At the DFT-PBEsol level, Ta2NbW2C5 (space group R-3m) shows an E_f of -0.3 eV per atom. At the MACE-MPA-0+D3(BJ) (machine-learned potential) level, Bi₂Hg₃S₂Cl₈ (space group C2/m) (ε_biax = -3% in the (001) plane) shows a V/N of 26 Å³ per atom. Measurements on unstrained Bi2Hg3S2Cl8 (C2/m) find a volume of 26.40 Å³/atom (293 K, diffraction). According to HSE06@PBE, stishovite (SiO2) (space group P42/mnm) has a theoretical bandgap of 7.2 eV. Experiment gives it an optical gap of 8.75 eV (single crystal, 290 K, optical absorption threshold). According to GW (G0W0@PBEsol), ZnSe (ε_biax = -3% in the (001) plane) has a theoretical min. direct gap of 2.070 eV. Experiment gives unstrained ZnSe (sphalerite, F-43m) a band gap of 2.58 eV (at Γ). According to rigid-ion Morse (force field), ZrSrO₃ (space group Imma) has a V/N of 14 Å³ per atom. Experiment gives ZrSrO3 (Pnma) a volume of 13.79 Å³/atom (diffraction). According to r²SCAN+rVV10, InAl5 (space group C2/m) has a N(E) within ~0.2 eV of E_F of 0.392 states/eV per atom. At the DFT-PBE level, Cd₅PbS₂Se₄ (space group Cm) (remark: doubtful: it includes the strain energy of another functional's geometry) shows an E_f of -0.6 eV per atom. At the DFT-PBEsol level, a two-dimensional (2D) nanosheet of GaIn₅Se₆ (isotropic in-plane strain of -0.75%) (remark: doubtful) shows an E_vac − E_CBM of 4.3 eV. At the DFT (LDA) level, TiTa₂CN₂ (space group Pm) shows a N(E) within ~0.2 eV of E_F of 0.392 states/eV per atom. At the GFN1-xTB (tight binding) level, Ge₂Si (space group I4̄m2) shows a theoretical min. direct gap of 0.398 eV. At the vdW-DF-cx level, NiCo₅HfGe₆ (space group Cmm2) (at p = 15 GPa) shows a N(E) within ~0.4 eV of E_F of 0.666 states/eV per atom and a largest on-site spin moment of 0.001 μ_B. According to PW91, cubic Laves phase W₂Zr (-1.2% [111] uniaxial strain) has a V/N of 19 Å³ per atom. As measured, unstrained W2Zr (Fd-3m) has a volume of 18.36 Å³/atom (diffraction). At the DFT (LDA) level, AlLuSc₂O₆ (space group P6̄m2) (at p = 16 GPa) shows an effective mass of electrons of 0.53 mₑ. According to DFT-PBEsol, Zn₅MgO₆ (space group R3) has a direction-averaged hole mass m_h (harmonic mean) of 0.569 mₑ. According to PET-OMAD-S+D3(BJ) (machine-learned potential), ordered Hf₀.₅Zr₀.₅O₂ (space group Cmmm) (uniaxially strained by +3% along [001], zero transverse strain) has an elastic strain energy of 15.18 meV per atom and a uniaxial normal stress (compression negative) of 12.82 GPa. According to DFT (r2SCAN), KGaF4 (space group I-4m2) has a theoretical min. direct gap of 6.024 eV. According to rev-vdW-DF2, Ge₂V₂Te₅ (space group P3̄m1) (keeping the Ge₂Sb₂Te₅ lattice) (remark: doubtful) has a N(E) within ~0.2 eV of E_F of 0.631 states/eV per atom. At the DFT-PBE level, PbIn₂ (space group Fd3̄m) shows a crystal density of 8.250 g/cm^3, an average nearest-neighbor distance of 3.325 angstrom, an a of 8.893 angstrom and a mean bond length between the In site and its 6 nearest neighbours of 3.144 angstrom. At the rev-vdW-DF2 level, Sn₃Si₂C₃ (space group P3m1) shows a V/N of 17 Å³ per atom. At the DFT (r2SCAN) level, LiAuSb (space group P-43m) shows a V/N of 22 Å³ per atom. At the GW (G0W0@PBE) level, GeSi₅ (space group Imm2) (uniaxially strained by +3% along [001], zero transverse strain) shows a theoretical bandgap of 0.9 eV. According to DFT-PBE, Cu4In3Sn (space group Pmm2) (+1.2% uniaxial strain along [001]) has a V/N of 18 Å³ per atom. According to PBE+D3, BaCu2Se2 (space group I4/mmm) has a V/N of 21 Å³ per atom. Measurements on it find a volume of 21.52 Å³/atom (diffraction). According to DFT-PBEsol, AlSb (ε_biax = -0.8% in the (001) plane) has a V/N of 29 Å³ per atom. Measurements on unstrained AlSb (F-43m) find a volume of 28.86 Å³/atom (diffraction).